DFT results

We ran PBEsol on Mg<sub>3</sub>Zn<sub>5</sub>O<sub>8</sub> (space group No. 8) and found that its calculated maximum bandgap in the neighbourhood of the Fermi energy is 1.648 eV and its calculated HOMO-LUMO gap is 1.648 eV.

We ran PBEsol on the (010) surface of Ca<sub>2</sub>PbO<sub>4</sub> (calcium plumbate) (space group No. 55) (film thickness 9.7 Å) and found that its conduction band minimum below the vacuum level is 3.54 eV.

We ran r2SCAN on a (001) thin film of GeO<sub>2</sub> (germanium dioxide) (roughly 9 Å in thickness, outermost O sites occupied by Se) and found that its ionisation energy is 6.63 eV.

When Pb<sub>5</sub>SnSe<sub>6</sub> (space group No. 10) is calculated with PBE, the unit cell dimension a is 7.584 Å, the lattice parameter b is 4.378 Å and the unit-cell parameter c is 10.73 Å.

We ran WC on LaPt<sub>5</sub> (space group No. 191) and found that its calculated electronic band gap is 0.00 eV. Measurements on it find a band gap of 0 eV (CaCu5 type, a metal, no gap).

We ran PET-OMAD-S (machine-learned potential) on the fluorite-type PtSn<sub>2</sub>(111) surface (space group No. 225) (film thickness 11.3 Å) and found that its surface energy σ is 0.61 J/m^2.

When AlInN<sub>2</sub> (space group No. 123) is calculated with HSE06@PBE, the calculated electronic band gap is 2.16 eV. In experiments on Al0.5In0.5N (alloy, wurtzite, P63mc), the optical gap is 2.56 eV (film, sputtered on sapphire, degenerate n-type 10^20-10^21 cm-3, Burstein-Moss shifted).

We ran r2SCAN on Mg<sub>5</sub>ZnS<sub>2</sub>Se<sub>3</sub>Te (space group No. 6) and found that its density is 3.348 g/cm3, its average nearest-neighbor distance is 2.486 Å, its unit cell dimension a is 7.215 Å, its lattice parameter b is 4.156 Å, its unit-cell parameter c is 10.18 Å and its angle between the a and c axes of the conventional cell is 90.21 deg.

We ran LDA on arsenic substituting for lead (AsPb) in In<sub>4</sub>Sn<sub>3</sub>Pb (space group No. 121) (site fraction 1/4) (remark: doubtful: it includes the strain energy of another functional's geometry) and found that its ΔE<sub>sub</sub> is -0.26 eV.

When α′-CoFe is calculated with EAM (force field), the volume per atom is 11.4 Å^3/atom. Experimentally, it has a volume of 11.66 Å³/atom (diffraction).

We ran PBEsol on iron substituting for nickel (FeNi) (site 2 of 2) in Ni<sub>3</sub>Al<sub>5</sub> (space group No. 12) (dopant: Fe, 16.7%) and found that its density of electronic states g(E) within roughly 0.4 eV on either side of the Fermi level is 0.507 states/eV per atom, its near-E<sub>F</sub> spin polarization is -18.30 %, its net spin magnetic moment per cell is 1.547 Bohr magnetons and its largest on-site spin moment is 1.471 Bohr magnetons.

We ran PBE+rVV10L on a 2D slab of Sn<sub>3</sub>S<sub>2</sub>Se<sub>4</sub> (space group No. 12) (thickness of 2 layers) and found that its ionisation energy is 6.02 eV.